Calculated properties

At the MACE-MPA-0 (machine-learned potential) level, tetragonal Ni<sub>3</sub>Ag<sub>4</sub> (I4/mmm) shows a shear modulus (Hill average) of 40.36 GPa, a Young's modulus (Hill average) of 107.7 GPa, an elastic constant C11 of 168.0 GPa, an elastic constant C12 of 58.29 GPa, an elastic constant C13 of 97.22 GPa and an elastic constant C33 of 133.6 GPa.

According to PBE+D3(BJ), rhombohedral BiSbSe<sub>2</sub>Te (R3m) (uniaxially strained by -1% along [1-100]) has a lattice constant c of 28.93 Å, a density of 7.130 g/cm³, a mean distance to the nearest neighbour of 2.932 Å, a shortest distance from Sb to its first shell of neighbours of 2.821 Å, a longest distance from Sb to its first shell of neighbours of 2.977 Å and a mean transverse strain of 0.330 %. In experiments on unstrained BiSbSe2Te (R3m), a = 4.16, c = 29.41 Å (powder XRD of crushed crystals).

According to PET-MAD-S 1.6 (machine-learned potential), tetragonal NbBi (I4<sub>1</sub>md) (+1.6% biaxial (001) strain at constant perpendicular cell length) has a lowest optical phonon at the zone centre (negative if imaginary) of 90.79 cm⁻¹.

According to r²SCAN, trigonal Al<sub>6</sub>NP<sub>3</sub>Sb<sub>2</sub> (P3m1) has a volume of 21.4 Å³ per atom.